Simulation summary

Q: What does vdW-DF-cx give for YCo<sub>3</sub> in R-3m (under uniaxial strain of +1.6% in the [0001] direction)?
A: The average DOS within approximately ±0.4 eV of the Fermi level is 1.363 states/eV per atom, the spin polarisation near the Fermi level is -53.90 % and the largest single-site spin moment (m<sub>max</sub>) is 1.362 Bohr magnetons.
Measurements on unstrained YCo3 (R-3m) find an ordered moment of 0.8 μB (single crystal, for Co, polarised neutron diffraction).

Q: What does DFT (PBEsol) give for Ti<sub>2</sub>NbAl<sub>9</sub> in C2/m (+1% biaxial strain parallel to (001))?
A: The average DOS within approximately ±0.4 eV of the Fermi level is 0.357 states/eV per atom, the ΔE vs. the undeformed cell is 2.229 meV per atom and the mean in-plane stress (negative in compression) is 2.415 GPa.

Task: estimate the HSE06 hybrid DFT result for TaHf<sub>7</sub>N<sub>4</sub> in P3m1 (biaxially strained by +1.6% in the (0001) plane, cell otherwise fixed).
Answer: average DOS within approximately ±0.4 eV of the Fermi level 0.417 states/eV per atom, ΔE vs. the undeformed cell 11.57 meV per atom and mean in-plane stress (negative in compression) 7.452 GPa

Task: estimate the DFT-LDA result for MoReS4 in Pmmn.
Answer: average DOS within approximately ±0.4 eV of the Fermi level 0.437 states/eV per atom

Q: What does DFT (PBEsol) give for SrCoAlO6 in P-31c (remark: doubtful: two programs disagree under PBEsol)?
A: The average DOS within approximately ±0.4 eV of the Fermi level is 0.624 states/eV per atom, the spin polarisation near the Fermi level is -75.44 % and the largest single-site spin moment (m<sub>max</sub>) is 1.391 Bohr magnetons.

Task: estimate the r2SCAN meta-GGA result for TaNi<sub>3</sub>Si<sub>2</sub> in C2/m.
Answer: average DOS within approximately ±0.4 eV of the Fermi level 0.551 states/eV per atom

Task: estimate the mTASK result for LuMoO<sub>4</sub> in C2/c.
Answer: average DOS within approximately ±0.4 eV of the Fermi level 0.128 states/eV per atom, spin polarisation near the Fermi level 99.99 % and largest single-site spin moment (m<sub>max</sub>) 0.908 Bohr magnetons

Task: estimate the r2SCAN+rVV10 result for Pb<sub>2</sub>VMo<sub>2</sub>Se<sub>10</sub> in P-3m1.
Answer: average DOS within approximately ±0.4 eV of the Fermi level 0.691 states/eV per atom, spin polarisation near the Fermi level 17.19 % and largest single-site spin moment (m<sub>max</sub>) 1.534 Bohr magnetons

Q: What does DFT (PBEsol) give for AuCuS in Cmcm?
A: The average DOS within approximately ±0.4 eV of the Fermi level is 0.082 states/eV per atom.

Q: What does r2SCAN meta-GGA give for Cr<sub>3</sub>S<sub>4</sub> in R-3 (P = 4 GPa)?
A: The average DOS within approximately ±0.4 eV of the Fermi level is 0.601 states/eV per atom.

Task: estimate the DFT (PBEsol) result for AgBi<sub>2</sub>F<sub>8</sub> in C2/m.
Answer: average DOS within approximately ±0.4 eV of the Fermi level 0.341 states/eV per atom, polycrystalline shear modulus in the Voigt-Reuss-Hill approximation 27.45 GPa, Young's modulus (Voigt–Reuss–Hill average) 74.08 GPa, ν (Hill average) 0.349, speed of sound (longitudinal, polycrystalline) 3.880 km/s and transverse wave speed c<sub>T</sub> in a polycrystalline solid 1.867 km/s

Q: What does DFT (PBEsol) give for Ti2FeIr2PdZnGa in I212121 (-1.2% uniaxial strain along [100])?
A: The average DOS within approximately ±0.4 eV of the Fermi level is 0.364 states/eV per atom, the spin polarisation near the Fermi level is 4.07 %, the largest single-site spin moment (m<sub>max</sub>) is 0.499 Bohr magnetons, the ΔE vs. the undeformed cell is 1.338 meV per atom and the uniaxial stress (tension positive) is -2.700 GPa.

Q: What does HSE06 hybrid DFT give for Hf<sub>4</sub>ZrTi<sub>3</sub>O<sub>4</sub> in Cm?
A: The average DOS within approximately ±0.4 eV of the Fermi level is 0.228 states/eV per atom.

Q: What does DFT-LDA give for TiV2NbO8 in P2/m (at 2.5 GPa)?
A: The average DOS within approximately ±0.4 eV of the Fermi level is 0.531 states/eV per atom, the spin polarisation near the Fermi level is 66.14 % and the largest single-site spin moment (m<sub>max</sub>) is 1.064 Bohr magnetons.

Task: estimate the r2SCAN meta-GGA result for Ag<sub>5</sub>Al<sub>6</sub> in Immm.
Answer: average DOS within approximately ±0.4 eV of the Fermi level 0.306 states/eV per atom

Q: What does HISS give for Cu9Hg2Ge in P4/mmm?
A: The average DOS within approximately ±0.4 eV of the Fermi level is 0.194 states/eV per atom.

Task: estimate the vdW-DF-C09 result for InGa<sub>6</sub>Sb<sub>5</sub>As<sub>2</sub> in R3m.
Answer: average DOS within approximately ±0.4 eV of the Fermi level 0.051 states/eV per atom

Q: What does DFT (PBEsol) give for MgMnRu<sub>4</sub>Ga<sub>2</sub> in P4/mmm (ordering with P4/mmm symmetry, 67% of pairs unlike)?
A: The average DOS within approximately ±0.4 eV of the Fermi level is 0.850 states/eV per atom, the spin polarisation near the Fermi level is 12.88 %, the largest single-site spin moment (m<sub>max</sub>) is 2.504 Bohr magnetons and the E<sub>rel</sub> (reference: P4/mmm ordering, 100% unlike pairs) is 9.551 meV per atom.

Q: What does DFT (PBEsol) give for NiIrGe<sub>2</sub> in P2<sub>1</sub>/c (-0.75% biaxial strain parallel to (001))?
A: The average DOS within approximately ±0.4 eV of the Fermi level is 0.332 states/eV per atom, the ΔE vs. the undeformed cell is 1.202 meV per atom and the mean in-plane stress (negative in compression) is -1.748 GPa.

Task: estimate the DFT (PBEsol) result for NiO in Fm-3m (no spin).
Answer: average DOS within approximately ±0.4 eV of the Fermi level 0.956 states/eV per atom and ΔE relative to the ferromagnetic (FM) start 14.17 meV per Ni atom

Task: estimate the r2SCAN meta-GGA result for HfNb<sub>6</sub>C<sub>2</sub>N<sub>5</sub> in Imm2 (P = 4 GPa).
Answer: average DOS within approximately ±0.4 eV of the Fermi level 0.397 states/eV per atom

Q: What does BLYP give for Cu<sub>6</sub>SnO<sub>8</sub> in Fm-3m?
A: The average DOS within approximately ±0.4 eV of the Fermi level is 0.447 states/eV per atom.

Q: What does r2SCAN meta-GGA give for VSiC<sub>2</sub> in P3m1 (under uniaxial strain of +1% in the [11-20] direction)?
A: The average DOS within approximately ±0.4 eV of the Fermi level is 0.360 states/eV per atom, the ΔE vs. the undeformed cell is 1.147 meV per atom and the uniaxial stress (tension positive) is 3.309 GPa.

Q: What does HSE12s give for Ti<sub>10</sub>TaNb in C2/m (+1.2% biaxial strain parallel to (001))?
A: The average DOS within approximately ±0.4 eV of the Fermi level is 1.109 states/eV per atom.